DFT results

[PBEsol] manganese telluride [P6_3/mmc], biaxially strained by +1.5% in the (11-20) plane: magnetic moment = 0.00 μB/atom
[r²SCAN] NiKRbO2 [C2/c]: magnetic moment = 0.00 μB/atom
[LDA] NiCo [Pm-3m]: magnetic moment = 1.11 μB/atom; vs experiment: Co0.5Ni0.5 (alloy, Fm-3m): saturation moment per atom 1.14 μB
[PBE] ScHfCo2 [Fm-3m]: magnetic moment = 0.29 μB/atom
[PBE+U] V4In2BaO12 [I-4]: magnetic moment = 0.00 μB/atom
[PBEsol] Zr2Mo2InTe8 [Imm2], +1% biaxial strain in the (001) plane, other dimensions held: magnetic moment = 0.00 μB/atom
[PBE] MgFeO3 [R-3], +4.5% biaxial strain in the (0001) plane, other dimensions held: magnetic moment = 0.40 μB/atom
[PBEsol] CoBaOSe [Cmcm]: magnetic moment = 0.74 μB/atom
[rSCAN] FeNiGe2 [Pmc21]: magnetic moment = 0.41 μB/atom
[mBJ] lead nickel tungstate [I4/m]: magnetic moment = 0.20 μB/atom
[HSEsol] iron(II) fluoride [P4_2/mnm]: magnetic moment = 0.00 μB/atom; vs experiment: FeF2 (amorphous): saturation moment per atom 1.3 μB (film, approximate; saturated at high field, below 21 K, magnetization)
[PBEsol] GaCdNi4Mn2 [R-3m], using the Mn2Ni4InGa cell parameters: magnetic moment = 1.04 μB/atom
[r²SCAN] Cr2YRbO6 [P4/mmm]: magnetic moment = 0.40 μB/atom
[PBEsol] AgRu [Cmmm] (remark: doubtful): magnetic moment = 0.26 μB/atom
[r²SCAN] ZnCdEuP2 [P3m1]: magnetic moment = 1.40 μB/atom
[LDA] Mn3Ga [Pm-3n] (remark: not the ground state; doubtful): magnetic moment = 0.00 μB/atom; vs experiment: Mn3Ga (D022, I4/mmm): saturation moment per atom 0.26 μB
[r²SCAN] Pd6PtCo7 [P4/mmm], under 16 GPa: magnetic moment = 1.16 μB/atom
[mBJ] CaMnO3 [Pnma] (remark: not the ground state): magnetic moment = 0.60 μB/atom
[PBE] Co4MnC2P [I4/mcm]: magnetic moment = 0.68 μB/atom
[PBEsol] MnCoAgSn [F-43m], +0.8% uniaxial strain along [111]: magnetic moment = 1.06 μB/atom
[rev-vdW-DF2] MoVS4 [P-6m2]: magnetic moment = 0.12 μB/atom
[optB86b-vdW+U] H2CoO2 [C2/m]: magnetic moment = 0.00 μB/atom
[r²SCAN] Mo3IrO8 [R-3]: magnetic moment = 0.42 μB/atom
[PBEsol] CoY6Br10 [P-1]: magnetic moment = 0.06 μB/atom
[PBEsol] CuFe [P4/mmm]: magnetic moment = 1.22 μB/atom; vs experiment: CuFe (alloy, Fm-3m): saturation moment per atom 1.162 μB (0 K, saturation magnetization)
[PBE] PdFe7 [Cmmm]: magnetic moment = 2.15 μB/atom
[PBE] α′-FeCo: magnetic moment = 2.29 μB/atom; vs experiment: saturation moment per atom 2.35 μB (CsCl type (B2), atomically ordered)
[LDA] CoNiSi [Amm2], on the lattice of PtNiSi: magnetic moment = 0.26 μB/atom
[PBE] Ni2BaPAs [P4mm], +1.6% uniaxial deformation along [110], cell otherwise fixed: magnetic moment = 0.08 μB/atom
[PBE+U] Cu2MnK3F9 [P4/mmm]: magnetic moment = 0.20 μB/atom
[LDA] NiPtCo6 [P4/mmm]: magnetic moment = 1.31 μB/atom
[PBE+U] CoZrNb2O8 [P2]: magnetic moment = 0.25 μB/atom